α-Ti in P63/mmc by PBEsol -> density of electronic states g(E) within roughly 0.2 eV on either side of the Fermi level 1.070 states/eV per atom, mean Fermi velocity ⟨v_F⟩ 2.738 10⁵ m/s, directionally averaged bare plasma frequency 3.954 eV, Drude ħω_p (ab-plane component) 3.913 eV, Drude plasma energy ħω_p along the c axis 4.037 eV, directionally averaged resistivity–mean free path product 11.32 10⁻¹⁶ Ω m² [expt.: plasma energy 2.52 eV (Drude fit by eye to infrared optical constants)]
rock-salt NTi in Fm-3m by PBE -> formation energy -1.75 eV per atom [expt.: formation enthalpy -338 kJ/mol, or -1.75 eV/atom (cubic, 298 K)]
cubic perovskite O3PbTi by PBEsol (remark: without LO-TO splitting) -> top zone-centre optical mode 486 1/cm [expt.: O3PbTi (tetragonal perovskite, P4mm): highest zone-centre phonon 626.8 cm⁻¹ (ceramic, 300 K, unpolarised Raman)]
NaLaHf2O6 in I-42m, +1% biaxial strain in the (110) plane by r2SCAN -> hole effective mass m_h* harmonically averaged over directions 1.242 m_e, average of the two in-plane principal stresses (tension taken as positive) 3.754 GPa
ordered Mg0.4Zn0.6O in Cm, +1.2% equibiaxial strain in (001) by r2SCAN -> largest O–ligand distance in the first coordination shell 1.991 Å, strain component in the direction normal to (001) -1.610 %
Cl2MoP2Re in Cm, -1.5% equibiaxial strain in (100) by PBE+D3(BJ) -> volume 17.1 A^3/atom
ordered GeS0.5Se0.5, two-dimensional (2D) nanosheet, both in-plane lattice constants changed by +1% by PBE (remark: doubtful: it relaxed to a cell whose proportions differ from the given one's by over 8%) -> softest optical mode frequency at q = 0 (negative if unstable) 78.66 1/cm
ordered Li2Ge0.5Si0.5P2 in Amm2 by SevenNet-l3i5 (machine-learned potential) (remark: doubtful: it relaxed to a cell whose proportions differ from the given one's by over 8%; without LO-TO splitting) -> top zone-centre optical mode 511 1/cm
Cu2H2Th in P6/mmm by MS2 -> volume 11.9 A^3/atom
Ag3AsP2Pb3 in P-6 by PET-OMAD-S (machine-learned potential) -> polycrystalline shear modulus in the Voigt-Reuss-Hill approximation 20.05 GPa, E_Hill 54.98 GPa, stiffness matrix element C11 91.59 GPa, stiffness matrix element C12 61.04 GPa, stiffness matrix element C13 60.52 GPa, stiffness matrix element C33 91.87 GPa
GaIn2O6Sc in P-6m2 by PBE -> calculated minimum direct energy gap 1.807 eV
Co3NiSi8 in Cmmm by LDA -> volume 12.3 A^3/atom
B3 BeS, +0.75% strain applied along the [001] axis by PBEsol -> volume 14.2 A^3/atom
PbSeSnTe in Pmn21, pressurized to 1.5 GPa by PBE -> calculated band-gap energy 0.42 eV
ZrCl4 in P2/c, -1.2% biaxial strain in the (010) plane by PBE+D3(BJ) -> calculated band-gap energy 3.59 eV
ordered Sn0.25Ge0.75 in P-3m1, +0.8% equibiaxial strain in (0001) by PET-OMat-S (machine-learned potential) (remark: without LO-TO splitting) -> top zone-centre optical mode 259 1/cm